Simulation summary

1. pyrochlore Ca2O7Os2: HSE06 computed direct gap Eg^dir 1.73 eV; vs experiment: Ca2O7Os2 (Imma): optical gap = 0.24 eV (roughly, a direct gap, at 20 K, by linear extrapolation of optical conductivity, on a polycrystal)
2. NiO3Y [P1, No. 1]: r²SCAN computed direct gap Eg^dir 0.28 eV
3. Co3Cu2O4 [P2, No. 3]: r2SCAN+U computed direct gap Eg^dir 1.52 eV
4. B3H12Sc [Fm-3c, No. 226]: r2SCANh computed direct gap Eg^dir 4.76 eV, calculated density 1.05 g/cm3, formation energy with respect to competing phases -47 meV/atom
5. B1 BeO: r2SCAN0 computed direct gap Eg^dir 12.47 eV, calculated density 3.58 g/cm3, formation energy with respect to competing phases 506 meV/atom; vs experiment: BeO (P63mc): density = 3.008 g/cm³ (298 K); BeO (wurtzite, P63mc): band gap = 10.5 eV (approximate value)
6. MgW2MoN6 [P1]: HSE06 computed direct gap Eg^dir 0.93 eV
7. Lu2MgHfO6 [P21/c]: r2SCANh computed direct gap Eg^dir 6.68 eV, computed E_gap with SO coupling 6.50 eV, calculated density 9.19 g/cm3, formation energy with respect to competing phases 58 meV/atom
8. alpha-MoO3 [Pnma]: HSE06 computed direct gap Eg^dir 4.24 eV; vs experiment: MoO3 (orthorhombic alpha-MoO3, Pnma): smallest direct gap = 3.2 eV (nanostructure, diffuse reflectance spectroscopy)